Calculated properties

When the (010) surface of LiInSe2 [Pna21] (8.6 Å film) is calculated with PBE0@PBE, the theoretical bandgap energy is 3.42 eV. When bulk LiInSe2 (Pna21) is measured, the band gap is 2.86 eV.

We ran DFT-PBEsol on Sn3Si [I-42d, No. 122] and found that its theoretical bandgap energy is 0.00 eV.

We ran rev-vdW-DF2 on the (11-20) surface of Pb2SSe [R-3m] (8.6 Å film) and found that its theoretical bandgap energy is 1.18 eV. Experimentally, bulk PbS0.5Se0.5 (alloy, Fm-3m) has a band gap of 0.33 eV (300 K).

We ran HSE06@PBE on the (001) GeSiO4 surface [P2_1/c, No. 14] (t_film = 9.4 Å) and found that its theoretical bandgap energy is 4.50 eV.

We ran SCAN on Al2Ga3AsSb4 [Cm, No. 8] and found that its theoretical bandgap energy is 0.74 eV.

When α-GeSe [Pnma] is calculated with HSE06@PBE, the theoretical bandgap energy is 1.09 eV. When GeSe (Pnma) is measured, the band gap is 1.08 eV (indirect).

We ran DFT-HSE06 on the (001) rock-salt lithium chloride surface (t_film = 15.4 Å) and found that its theoretical bandgap energy is 7.06 eV. Experiment gives bulk LiCl (Fm-3m) a band gap of 9.33 eV.

When the (0001) SnCu3 surface [P6_3/mmc, No. 194] (t_film = 6.4 Å) is calculated with DFT-r2SCAN, the theoretical bandgap energy is 0.00 eV. In the lab, bulk SnCu3 (phase not stated) shows a band gap of 0 eV (a metal, no gap).

When ZnSn3O4 [Pmm2, No. 25] is calculated with DFT (LDA), the theoretical bandgap energy is 0.55 eV.

When the (11-20) hexagonal gallium monophosphide surface (t_film = 7.8 Å) is calculated with HSE06@PBE, the theoretical bandgap energy is 2.43 eV. In the lab, GaP (wurtzite, P63mc) shows a band gap of 2.13 eV (nanostructure, 4 K).

When the (11-20) tungsten monophosphide surface [P-6m2, No. 187] (t_film = 11.3 Å) is calculated with DFT-PBE, the theoretical bandgap energy is 0.00 eV. In experiments on bulk WP (B31, Pnma), the band gap is 0 eV (a metal, no gap).

When a sheet of InGa3Se4 [Cm] (2 layers) is calculated with HSE06@PBE, the theoretical bandgap energy is 2.06 eV.

When In3GaO6 [R3, No. 146] is calculated with DFT-PBE, the theoretical bandgap energy is 1.42 eV.

When a free-standing 2D crystal of tin(II) oxide [Pmn2_1, No. 31] (1-layer-thick film) is calculated with HSE06+D3(BJ)-ATM, the theoretical bandgap energy is 3.41 eV. Experimentally, SnO (P4/nmm) has an optical gap of 4.2 eV (nanostructure, 1 layer, electron energy-loss onset).

When TiHfPbSrO6 [I-4, No. 82] is calculated with DFT-PBEsol, the theoretical bandgap energy is 2.50 eV.

When SiP [C2/m] is calculated with rev-vdW-DF2, the theoretical bandgap energy is 0.93 eV. As measured, SiP (Cmc21) has a band gap of 1.71 eV.

When the (100) SnGe4Si surface [Imm2, No. 44] (slab thickness 8.2 Å, H-passivated) is calculated with DFT-PBE, the theoretical bandgap energy is 0.76 eV.

When the (11-20) ZnScInO4 surface [R3m, No. 160] (t_film = 6.8 Å) is calculated with PW91, the theoretical bandgap energy is 1.96 eV.

When dibismuth tritelluride [R-3m, No. 166] is calculated with DFT (LDA), the theoretical bandgap energy is 0.23 eV. In the lab, Bi2Te3 (R-3m) shows a band gap of 0.15 eV (tellurobismuthite).

When the (100) AlIn2P2Sb surface [Imm2, No. 44] (t_film = 10.5 Å) is calculated with PBE0@PBE, the theoretical bandgap energy is 1.95 eV.

We ran PBEsol+D3(BJ) on Mg2HgSe3 [Imm2, No. 44] and found that its theoretical bandgap energy is 1.20 eV.

When NbHfO4 [I-4m2, No. 119] is calculated with DFT-PBEsol, the theoretical bandgap energy is 0.00 eV.

When rock-salt calcium monosulfide [Fm-3m, No. 225] is calculated with DFT-HSE06, the theoretical bandgap energy is 3.36 eV. Experiment gives it a band gap of 4.41 eV.

When the (010) PdAg2O2 surface [Immm, No. 71] (t_film = 6.8 Å) is calculated with DFT-r2SCAN, the theoretical bandgap energy is 0.00 eV.